| formula | space group | system | theory | remark | result | measured |
|---|---|---|---|---|---|---|
| Li2ScTlS2Se2 | No. 1 | under uniaxial strain of -2.25% in the [010] direction | DFT-HSE06 | - | longest Tl bond length in the first coordination shell 2.639 Å; mean lateral strain ε_lat 0.884 % | - |
| Mg4SSe2Te | P-4m2 | +1.6% uniaxial strain along [110] | DFT-PBEsol | - | elastic strain energy 0.575 meV/atom; uniaxial stress σ (positive in tension) 0.444 GPa | - |
| RbLiZnS2 | No. 15 | - | DFT-HSE06 | - | calculated smallest direct gap 3.826 eV | - |
| ZnSeF | No. 5 | +2.4% isotropic strain within the (001) plane | DFT-PBEsol | - | elastic strain energy 3.900 meV/atom; ⟨σ_∥⟩ (tension positive) 1.208 GPa | - |
| AgIr2Sn2 | No. 164 | - | DFT-PBEsol | - | ρλ figure of merit for basal-plane transport 8.714 10⁻¹⁶ Ω m²; ρλ product along [001] 21.49 10⁻¹⁶ Ω m²; ν_VRH 0.388; aggregate compressional wave velocity V_P 4.018 km/s; transverse elastic wave velocity in the polycrystal 1.717 km/s; θ_D from the mean sound velocity 217.7 K | - |
| VPt | No. 123 | under uniaxial strain of +2% in the [001] direction | DFT-r2SCAN | - | cell parameter a 2.672 Å; unit-cell edge length c 3.964 Å; mass density 14.43 g cm⁻³; average nearest-neighbour interatomic distance 2.672 Å; shortest center-to-vertex distance in the Pt coordination polyhedron 2.672 Å; longest Pt bond length in the first coordination shell 2.738 Å | unstrained VPt (P4/mmm): a = 2.694, c = 3.88 Å (diffraction) |
| Ba2RhPd | R3m | +0.75% uniaxial strain along [1-100] | DFT-PBEsol | without LO-TO splitting | highest optical phonon frequency at Γ 218 1/cm | - |
| CaWO4 | No. 88 | sheared by +1.12% between the [110] and [001] axes | DFT-r2SCAN | without LO-TO splitting | highest optical phonon frequency at Γ 925 1/cm | unstrained CaWO4 (I41/a): highest zone-centre phonon = 910 cm⁻¹ (spontaneous Raman) |
| Li2MgGeTe4 | No. 82 | +2% isotropic strain within the (001) plane | DFT-r2SCAN | - | elastic strain energy 1.787 meV/atom; ⟨σ_∥⟩ (tension positive) 0.440 GPa | - |
| GdGa3O6 | No. 146 | - | DFT-r2SCAN | without LO-TO splitting | highest optical phonon frequency at Γ 695 1/cm | - |
| Y6N3S2O | No. 12 | constrained to the Sc6N3S2O lattice | DFT-r2SCAN | - | average nearest-neighbour interatomic distance 2.306 Å; mean distance between the yttrium site and the 6 closest atoms 2.377 Å | - |
| HfTi4S4Se6 | No. 156 | - | r2SCAN+rVV10 | doubtful: it includes the strain energy of another functional's geometry | formation energy -1.44 eV atom⁻¹ | - |
| LaNiSb2 | No. 129 | +1% isotropic strain within the (110) plane | DFT-r2SCAN | - | cell parameter a 4.427 Å; unit-cell edge length c 10.18 Å; mass density 7.341 g cm⁻³; average nearest-neighbour interatomic distance 2.875 Å; shortest center-to-vertex distance in the La coordination polyhedron 3.314 Å; longest La bond length in the first coordination shell 3.715 Å | - |
| Hf2CSb | No. 194 | - | SevenNet-l3i5 (machine-learned potential) | doubtful: it relaxed to a cell whose proportions differ from the given one's by over 8% | formation energy -0.83 eV atom⁻¹ | - |
| GaAlB2P4 | No. 38 | -1% isotropic strain within the (001) plane | DFT-PBEsol | - | wavenumber of the lowest-lying optical phonon at the Brillouin zone centre (negative if imaginary) 97.41 1/cm | - |
| FeTaCSe2 | No. 156 | - | BEEF-vdW | - | formation energy -0.38 eV atom⁻¹ | - |
| Li2ZnGeTe4 | No. 121 | - | DFT-PBEsol | - | volume per atom 28.7 Å³ per atom | - |
| Sr2AuAs | No. 225 | - | DFT-PBEsol | - | volume per atom 26.5 Å³ per atom | - |
| B3PSb2 | No. 156 | - | DFT-PBEsol | - | wavenumber of the lowest-lying optical phonon at the Brillouin zone centre (negative if imaginary) 86.23 1/cm | - |
| TiNi5Sb | P4/mmm | on the lattice of TiPd5Sb | SG4 | - | electronic density of states near the Fermi level (within about 0.2 eV) 0.622 states/eV per atom | - |
| CsRbS | No. 216 | - | DFT-PBEsol | - | volume per atom 40.6 Å³ per atom | - |
| K2CsNbO4 | No. 82 | - | HISS+SOC | - | calculated bandgap energy 5.64 eV | - |
| ScNbO4 | Cmc21 | +0.8% biaxial strain in the (001) plane | DFT-PBEsol | - | calculated bandgap energy 2.81 eV | unstrained ScNbO4 (monoclinic wolframite-type, P2/c): band gap = 4.8 eV (powder, UV-vis diffuse reflectance) |
| GaB3N2As2 | No. 44 | constrained to the GaB3N2P2 lattice | HSE06+D3(BJ) | - | calculated smallest direct gap 1.773 eV | - |
| AgZn2GaSe4 | No. 121 | - | DFT-HSE06 | - | wavenumber of the lowest-lying optical phonon at the Brillouin zone centre (negative if imaginary) 48.93 1/cm | - |
| ZrRu2Si | No. 225 | under uniaxial strain of -1% in the [001] direction | PET-MAD-S 1.6 (machine-learned potential) | - | elastic strain energy 2.050 meV/atom; uniaxial stress σ (positive in tension) -4.367 GPa | - |
| W2Nb | No. 63 | - | DFT-PBEsol | - | wavenumber of the lowest-lying optical phonon at the Brillouin zone centre (negative if imaginary) 123.9 1/cm | - |
| SiO2 | No. 4 | at 16 GPa | HISS | - | calculated smallest direct gap 9.165 eV | SiO2 (P42/mnm) at ambient pressure: optical gap = 8.75 eV (single crystal, 290 K, optical absorption threshold) |
| InGa2N2Sb | No. 8 | - | DFT-PBEsol | - | calculated bandgap energy 0.00 eV | - |
| ZnCd3In2P2N8 | No. 1 | - | DFT-PBEsol | - | transverse elastic wave velocity in the polycrystal 3.150 km/s; θ_D from the mean sound velocity 449.0 K | - |
| GeHfO4 | No. 14 | - | DFT-PBEsol | - | orientationally averaged effective hole mass (harmonic average) 1.887 m_0; Hill shear modulus 110.4 GPa; aggregate Young's modulus Y (VRH) 283.8 GPa; ν_VRH 0.285; aggregate compressional wave velocity V_P 6.775 km/s | - |
| Na2HgSiS4 | No. 121 | - | DFT-HSE06 | - | wavenumber of the lowest-lying optical phonon at the Brillouin zone centre (negative if imaginary) 50.06 1/cm | - |